Calculated properties

* hexagonal ZrTa2NbN4 (P-6m2), neutral V_N (next to 3 Nb and 3 Ta), 32-atom supercell, referenced to the pure elements: r2SCAN+D3(BJ)-ATM defect formation energy 3.43 eV
* tetragonal ZrCuGe (P4/nmm), Ag_Cu, sublattice concentration 1/8: DFT (PBEsol) ΔE_sub 0.63 eV
* (0001)-oriented rhombohedral ScFe6Ge4 surface (R-3m), film 6.5 angstroms in thickness: vdW-DF2 (remark: not the ground state; doubtful: it includes the strain energy of another functional's geometry) surface formation energy 1.01 J/m2
* tetragonal MgRh2Ni (I-4m2), neutral N_i, 32 atoms per supercell: SOGGA (remark: doubtful: the average over energy may be far from the value at the Fermi level itself, and can even change the other way) electronic density of states near the Fermi level (within about 0.4 eV) 1.091 states/eV per atom
* Ti4TaRu3Cu2 (Cm), neutral Ti vacancy (site 1 of 4), 30-atom cell: r2SCAN meta-GGA electronic density of states near the Fermi level (within about 0.4 eV) 0.666 states/eV per atom
* MoPt5 (Cmmm): EAM (force field) bulk modulus B0 246 GPa
* monoclinic Hf2VS2Se4 (Cm): rev-vdW-DF2 ΔEf -1.20 eV per atom
* monoclinic HfIn7Bi8 (C2), dopants close together: r2SCAN meta-GGA electronic density of states near the Fermi level (within about 0.4 eV) 0.461 states/eV per atom
* (11-20)-oriented trigonal CoPdNi4 surface (P3m1), film 6.3 angstroms in thickness: DFT (PBEsol) average nearest-neighbor distance ⟨dNN⟩ 2.372 Å, film thickness (nucleus to nucleus) 5.524 Å, shortest nearest-neighbor distance 2.299 Å
* tetragonal Cr3Pd2 (I4/mmm): r2SCAN meta-GGA ΔEf 0.26 eV per atom
* monoclinic GaAl2Te3 (C2/m), Cd_Al (next to 1 Al and 3 Te), sublattice concentration 1/12: r2SCAN meta-GGA (remark: doubtful: the moment doesn't fit the electron count, so bands are partly filled on this k-mesh) net spin magnetisation per cell 0.750 Bohr magnetons, largest local spin magnetic moment μ_spin 0.146 Bohr magnetons
* monoclinic Ba2Pt2In (C2/c): PET-MAD-S 1.6 (machine-learned potential) volume per atom 27.6 Å^3/atom
* BaIrNiZn (R3m), (11-20) surface, 8.5 Å film: HSE06 hybrid DFT (remark: doubtful: it includes the strain energy of another functional's geometry) surface formation energy 1.09 J/m2
* AlP3, (10-11) film, about 10 Å thick, with Ga for the outermost Al: DFT-LDA electronic density of states near the Fermi level (within about 0.2 eV) 0.088 states/eV per atom
* (1 0 0)-oriented orthorhombic HfIrGe surface (Pnma), film 9.7 angstroms in thickness: BEEF-vdW (remark: doubtful: it includes the strain energy of another functional's geometry) surface formation energy 2.03 J/m2
* (0 0 1)-oriented anticotunnite Mg2Si surface, film 4.0 angstroms in thickness: HSE06 hybrid DFT calculated band gap 0.31 eV [observed: bulk Mg2Si (Fm-3m): band gap 0.77 eV (extrapolated to 0 K)]
* (0 1 0)-oriented orthorhombic Ca4AuSnN2 surface (Amm2), film 3.5 angstroms in thickness: DFT (PBEsol) (remark: doubtful: the cells may differ in a second way, such as a distortion that only some of them made, so their differences needn't come from the stated change) work function φ 2.66 eV
* AlB2-type VB2, Ga_B, sublattice concentration 1/16: MACE-MPA-0 (machine-learned potential) ΔE_sub 3.68 eV
* tetragonal Pd6AgBi (P4/mmm): r2SCAN+rVV10 electronic density of states near the Fermi level (within about 0.4 eV) 0.702 states/eV per atom
* VCu5Al2 (Pmmm), neutral Cu-on-V antisite, 32-atom cell: r2SCAN+rVV10 electronic density of states near the Fermi level (within about 0.4 eV) 0.315 states/eV per atom, spin polarization near the Fermi level 2.33 %, largest local spin magnetic moment μ_spin 2.053 Bohr magnetons
* cubic MgYHgTl (F-43m), neutral Tl_Y, 32 atoms per supercell: HSE06 hybrid DFT calculated gap between the highest occupied and lowest unoccupied levels 0.000 eV
* Mg2PtPd3 (Cmmm), (100) surface, 6.0 Å film: r2SCAN+SOC work function φ 4.54 eV
* HfTi2VSi8 (P1), neutral Ti vacancy (site 2 of 2), 36-atom cell, from the pure elements: r2SCAN+SOC (remark: doubtful: it includes the strain energy of another functional's geometry) defect formation energy 2.41 eV
* (1 1 0)-oriented cubic RhPdZnGa surface (F-43m), film 17.0 angstroms in thickness: r2SCAN meta-GGA surface formation energy 1.36 J/m2